formula, symmetry, functional, remark, highest Γ-point phonon frequency [cm^-1], experiment
Li13I17 (lithium iodide), Fmm2, r2SCAN+D4, without LO-TO splitting, 405, -
Ba9La2Ti12O36 (barium lanthanum titanium oxide), Cm, r2SCAN, without LO-TO splitting, 807, -
AlGeO3, C2/m, HSE06, without LO-TO splitting, 869, -
BiAsO4, P2_1/m, r2SCAN+rVV10, without LO-TO splitting, 869, -
MgSi2O5, Cmme, r2SCAN, without LO-TO splitting, 1147, -
Na3Li3Lu4O9, P2/m, HSE06, without LO-TO splitting, 770, -
orthorhombic BiTaO4, -, HSE06, without LO-TO splitting, 916, -
NaSbSe2, C2/c, r2SCAN, without LO-TO splitting, 204, -
scheelite-type PbWO4, I4_1/a, r2SCAN, without LO-TO splitting, 914, "highest zone-centre phonon = 905 cm⁻¹ (scheelite, Ag W-O stretch, Raman)"
θ-Al2O3, -, r2SCAN, without LO-TO splitting, 843, "Al2O3 (corundum, R-3c): highest zone-centre phonon = 751 cm⁻¹ (ceramic, Raman backscattering)"
orthorhombic Y2W3O12, -, r2SCAN, without LO-TO splitting, 1019, -
GeSi7O16, P3_121, HSE06, without LO-TO splitting, 1217, -
MgSnAsP, I2_12_12_1, HSEsol, without LO-TO splitting, 349, -
InSi2P, Pmn2_1, r2SCAN+rVV10, without LO-TO splitting, 493, -
PbLa4Ti4O15 (lead lanthanum titanium oxide), P-3c1, PBEsol, without LO-TO splitting, 761, -
SeS2, P-3m1, HSE06+D3, without LO-TO splitting, 366, -
CsRb2Hf3Ge3TaO16, Cmc2_1, r2SCANh, without LO-TO splitting, 897, -
Li3Sm3Te2O12, Ia-3d, r2SCANh, without LO-TO splitting, 750, -
LiLuF4, I41/a, r2SCAN, without LO-TO splitting, 488, -
LiCaCuSiS4, P2_1/c, r2SCAN, without LO-TO splitting, 574, -
HfSnS3 (hafnium tin sulfide), Pnma, HSE06+D3, without LO-TO splitting, 350, -
CaZn2Si4As6, P3, r2SCAN, without LO-TO splitting, 513, -
Mg3TaON3, R3m, r2SCAN, without LO-TO splitting, 648, -
SnO (tin oxide), P6_3mc, r2SCAN, without LO-TO splitting, 480, -
Sc4TiO8, Cm, r2SCAN, without LO-TO splitting, 729, -
Ba2Si5O12, P2_13, r2SCAN0, without LO-TO splitting, 1166, -
Li4LuSc3C2O4, C2/m, r2SCAN, without LO-TO splitting, 705, -
Pb4MgS5, I4/m, r2SCAN, without LO-TO splitting, 243, -
PbNb2O6 (lead niobium oxide), Pbcn, HSE06, without LO-TO splitting, 889, -
Ge4Si5O18, C2, r2SCAN, without LO-TO splitting, 1209, -
ScGaO3 (scandium gallium oxide), Pna2_1, r2SCAN, without LO-TO splitting, 783, -
Li2CaSn2Te4 (lithium calcium tin telluride), R3m, r2SCANh, without LO-TO splitting, 314, -